Task: estimate the r²SCAN result for tetragonal Rb2CaH4 (space group I4/mmm).
Answer: volume 21.2 Å³/atom
Experimentally, it has a volume of 21.43 Å³/atom (diffraction).

Task: estimate the the learned potential PET-MAD (on structures that it relaxed and DFT didn't) result for triclinic CuMo3S4 (space group P-1) (ion: Cu, by: vacancy).
Answer: migration barrier for Cu by vacancies, by a learned potential 0.25 eV and migration barrier for Cu by vacancies in all three directions, by a learned potential 0.31 eV

Q: What does r²SCAN give for rhombohedral Li2Al3AsO8 (space group R-3m)?
A: The net moment is 0.00 μB/atom.

Task: estimate the VASP (HSE06 on PBE+U geometries) result for 20-nm-thick Sr-doped Ga17In19N36.
Answer: level above the valence edge 0.8015 eV, barrier to electron capture 0.0414 eV, log10 of the SRH lifetime -9.50 s and internal quantum efficiency at 1000 A/cm² 0.173 %